{"formula": "Zn3V2O8", "sg": "C2/c", "measured": "Zn3V2O8 (Cmce): band gap 2.96 eV (powder, UV-vis absorption edge with integrating sphere)", "xc": "DFT-r2SCAN", "band gap at 300 K in r2SCAN [eV]": 2.70}
{"formula": "orthorhombic AgCu2PS4", "sg": "Pmn21, #31", "xc": "DFT-r2SCAN", "band gap at 300 K in r2SCAN [eV]": 1.32}
{"formula": "monoclinic Cu2ZnSiTe2S2", "sg": "C2, #5", "xc": "DFT-r2SCAN", "band gap at 300 K in r2SCAN [eV]": 0.97}
{"formula": "orthorhombic copper selenophosphate", "sg": "Pmn21, #31", "measured": "optical gap 1.4 eV (at room temperature, by diffuse reflectance, on a powder)", "xc": "DFT-r2SCAN", "band gap at 300 K in r2SCAN [eV]": 0.27}
{"formula": "hexagonal yttrium indium oxide", "sg": "P63cm, #185", "measured": "band gap 3.8 eV (powder, diffuse reflectance edge)", "xc": "DFT-r2SCAN", "band gap at 300 K in r2SCAN [eV]": 2.12}
{"formula": "α-BaZn2As2", "measured": "BaZn2As2 (tetragonal ThCr2Si2-type (beta), I4/mmm): band gap 0.23 eV (ceramic, four-probe dc conductivity)", "xc": "DFT-r2SCAN", "band gap at 300 K in r2SCAN [eV]": 0.52}
{"formula": "2-MnP4", "sg": "P-1", "measured": "MnP4 (monoclinic 8-layer (8L), C2/c): band gap 0.28 eV (single crystal, thermal gap, twice the resistivity activation energy, resistivity vs temperature)", "xc": "DFT-r2SCAN", "band gap at 300 K in r2SCAN [eV]": 0.51}
{"formula": "ordered chalcopyrite zinc tin phosphide", "measured": "band gap 1.45 eV (chalcopyrite)", "xc": "DFT-r2SCAN", "band gap at 300 K in r2SCAN [eV]": 1.11}